Calculated properties

formula & symmetry & system & experiment & functional & volume [Å³ per atom] \\
\hline
Fe$_{6}$ZnInN$_{2}$ & Fm$\bar{3}$m & - & - & r2SCAN+rVV10 & 11.2 \\
GeAs$_{2}$Se$_{4}$ & R$\bar{3}$m & - & - & optB86b-vdW & 22.8 \\
Ru2SeS3 & P21 & - & - & DFT-r2SCAN & 15.6 \\
CrGa2 & P4/mmm & - & - & DFT-r2SCAN & 17.1 \\
Ba$_{2}$ThS$_{4}$ & I$\bar{4}$2d & - & - & DFT-r2SCAN & 26.8 \\
Nb$_{3}$Te$_{2}$ & I4/mmm & nonmagnetic calculation & - & r2SCAN+rVV10 & 22.6 \\
ε-tantalum mononitride & P$\bar{6}$2m & - & volume = 11.34 Å³/atom (diffraction) & r2SCAN+rVV10 & 11.3 \\
Sc$_{15}$In$_{16}$SbO$_{48}$ & R3 & nonmagnetic calculation & - & r2SCANh & 12.2 \\
BaSi$_{2}$ (barium silicide) & P4$_{3}$32 & - & BaSi2 (P-3m1): volume = 25.20 Å³/atom (diffraction) & DFT-r2SCAN & 25.5 \\
LiCr$_{3}$O$_{8}$ & C2/m & - & - & DFT-HSE06 & 12.0 \\
Ca$_{3}$HgTi$_{8}$F$_{40}$ & Cm & - & - & PBE0 & 15.8 \\
double perovskite Y$_{2}$CoMnO$_{6}$ & - & - & - & DFT-r2SCAN & 10.9 \\
SrSc$_{4}$Si$_{5}$O$_{17}$ & P2$_{1}$/m & - & - & r2SCAN+rVV10 & 11.7 \\
Na$_{2}$CrF$_{4}$ & P2$_{1}$/c & - & volume = 12.92 Å³/atom (diffraction) & r2SCANh & 12.6 \\
AgZn2BO4 & I-42m & - & - & r2SCAN+rVV10 & 10.3 \\
cubic perovskite CsCaCl3 & Pm-3m & - & - & r2SCAN+rVV10 & 31.0 \\
Y$_{5}$Ni$_{2}$Te$_{2}$ & Cmcm & - & - & DFT-r2SCAN & 25.1 \\
Nd2Rh4In3 & Cmce & - & - & DFT-r2SCAN & 20.1 \\
Zr$_{2}$MoPd & P4/mmm & - & - & DFT-r2SCAN & 18.5 \\
HfSi$_{2}$O$_{6}$ & C2/c & - & - & DFT-r2SCAN & 12.7 \\
InSb$_{2}$S$_{4}$I & C2/m & - & - & r2SCAN+rVV10 & 25.5 \\
double perovskite Ca$_{2}$ScSbO$_{6}$ & - & - & - & r2SCAN+rVV10 & 12.1 \\
CaLa$_{8}$Hf$_{15}$Ir$_{16}$ & P$\bar{4}$m2 & - & - & DFT-r2SCAN & 22.6 \\
Cs$_{2}$Li$_{2}$TiO$_{4}$ & P$\bar{1}$ & - & - & DFT-r2SCAN & 17.1 \\